DFT results

compound  space group  system  theory  calculated lowest direct bandgap [eV]  measured
WO2 (tungsten dioxide)  P63/mmc  -  optB88-vdW  1.568  -
Ga3AlP2As2  Pmm2  -  GW (G0W0 from PBE)  1.831  -
Mg4As2O9  P-3  P = 6 GPa  HSE03  2.996  -
ZnSnO2  P4mm  -  HSE06@PBE  2.577  -
Sn2SiGeO8  Pmmm  +1% biaxial strain in the (001) plane  r2SCAN+rVV10  1.561  -
ordered WS0.75Se1.25  P3m1  [0001] axis strained uniaxially by +2.25%  rev-vdW-DF2  1.033  -
Ga5AlP6  P3m1  -  GLLB-SC  2.272  -
Ga3AlO6  R3  +0.8% biaxial strain in the (0001) plane  HSE06@PBE  5.151  Al0.5Ga1.5O3 (alloy, monoclinic beta, C2/m): band gap = 5.15 eV (film, XPS energy loss onset)